{"formula": "cubic In2O3", "xc": "r2SCAN+U", "ΔHf [eV/atom]": -1.9, "observed": "formation enthalpy = -926 kJ/mol (bixbyite)"}
{"formula": "Li2Nb3O6H", "sg": "P-6m2", "xc": "DFT-r2SCAN", "calculated density [g/cm^3]": 5.71, "decomposition energy ΔEd (compound minus competing phases) [meV per atom]": 18, "crystal binding energy relative to isolated atoms [eV/atom]": 5.90}
{"formula": "Li2Sc6Sb3Te6", "sg": "C2/m", "xc": "DFT-r2SCAN", "ΔHf [eV/atom]": -1.3}
{"formula": "ScInS2", "sg": "R-3m", "xc": "DFT-r2SCAN", "V/N [Å^3/atom]": 23}
{"formula": "Ti3Cr2Tc2", "sg": "R-3m", "xc": "DFT-r2SCAN", "largest site-resolved magnetic moment [Bohr magnetons]": 2.54, "volume magnetization μ0M [T]": 0.00, "Fermi-level spin polarization magnitude [%]": 0.00, "min(E_non-FM) − EFM [meV per magnetic atom]": -203}
{"formula": "HoRh2P2", "sg": "P4/nmm", "xc": "DFT-r2SCAN", "elastic shear modulus [GPa]": 59, "elastic modulus (E) [GPa]": 160}
{"formula": "Cs3WAsSe3 (011) surface", "sg": "Pnma", "xc": "DFT-r2SCAN", "surface formation energy [J m-2]": 0.2}
{"formula": "Li2HgSn2F12", "sg": "P312", "xc": "r2SCAN+rVV10", "bulk modulus [GPa]": 56}
{"formula": "PbS", "sg": "Cmcm", "xc": "r2SCAN+rVV10", "ΔHf [eV/atom]": -0.7, "observed": "PbS (Fm-3m): formation enthalpy = -100.4 kJ/mol (298 K)"}
{"formula": "Sr2Fe3CuAs4", "sg": "P42/mcm", "xc": "DFT-r2SCAN", "V/N [Å^3/atom]": 20}
{"formula": "MnPtB", "sg": "Cmcm", "case": "(111) surface", "xc": "DFT-r2SCAN", "WF [eV]": 4.9}
{"formula": "FeB3", "sg": "C2/m", "xc": "DFT-r2SCAN", "calculated density [g/cm^3]": 4.94, "decomposition energy ΔEd (compound minus competing phases) [meV per atom]": 41, "crystal binding energy relative to isolated atoms [eV/atom]": 5.90, "N(EF) [per eV per atom]": 0.27}
{"formula": "Rh5Cd2SiB2", "sg": "Pmmm", "xc": "DFT-r2SCAN", "calculated density [g/cm^3]": 9.88, "decomposition energy ΔEd (compound minus competing phases) [meV per atom]": 123, "crystal binding energy relative to isolated atoms [eV/atom]": 5.01, "N(EF) [per eV per atom]": 0.39}
{"formula": "HfPd6Sn", "sg": "P4/mmm", "xc": "DFT-r2SCAN", "ΔHf [eV/atom]": -0.7}
{"formula": "Ti2MoN4", "sg": "Cmmm", "xc": "DFT-r2SCAN", "V/N [Å^3/atom]": 11}
{"formula": "Be2WMoN4", "sg": "Pmn2_1", "xc": "DFT-r2SCAN", "ΔHf [eV/atom]": -0.9}
{"formula": "ferberite (FeWO4)", "xc": "DFT-r2SCAN", "volume magnetization μ0M [T]": 0.00, "min(E_non-FM) − EFM [meV per magnetic atom]": -18}
{"formula": "BaMgSbF", "sg": "P4/nmm", "xc": "r2SCAN+rVV10", "bulk modulus [GPa]": 44}
{"formula": "CeFeGe2", "sg": "Immm", "case": "neutral V_Fe", "xc": "DFT-r2SCAN", "vacancy-induced Δμ_tot [Bohr magnetons]": 0.36}
{"formula": "Ir4Zn", "sg": "I4/m", "case": "(231) surface", "xc": "DFT-r2SCAN", "surface formation energy [J m-2]": 2.4}
{"formula": "Hf11N12", "sg": "P-3m1", "xc": "DFT-PBEsol", "calculated density [g/cm^3]": 13.32, "decomposition energy ΔEd (compound minus competing phases) [meV per atom]": 85, "N(EF) [per eV per atom]": 0.23}
{"formula": "stishovite (SiO2)", "sg": "P42/mnm", "xc": "DFT-HSE06", "V/N [Å^3/atom]": 8, "observed": "volume = 7.75 Å³/atom (diffraction)"}
{"formula": "GeTa2Te4", "sg": "P2_1/c", "case": "neutral V_Ge, Ge-rich", "xc": "r2SCAN+rVV10", "formation energy E_f [eV]": 1.4}
{"formula": "Ba3Ge4Te", "sg": "I4/mcm", "xc": "r2SCAN+rVV10", "calculated density [g/cm^3]": 5.20, "decomposition energy ΔEd (compound minus competing phases) [meV per atom]": 33, "crystal binding energy relative to isolated atoms [eV/atom]": 4.16}